Computed values

crystal	symmetry	system	method	calculated bandgap energy [eV]	measured
Ag2BaGeS3Se	P21	-	DFT-LDA	0.52	-
Ti2MoTe6	P-6m2	-	HSE06 hybrid DFT	0.23	-
ordered In0.6Al0.4Sb0.4As0.6	Imm2	(010) biaxial strain, ε = +3%	GGA-PBEsol	0.00	-
NbCuO3	P21/c	(100) biaxial strain, ε = +1.6%	HSE06 hybrid DFT	1.81	unstrained NbCuO3 (C2/m): band gap 1.89 eV (powder, diffuse reflectance)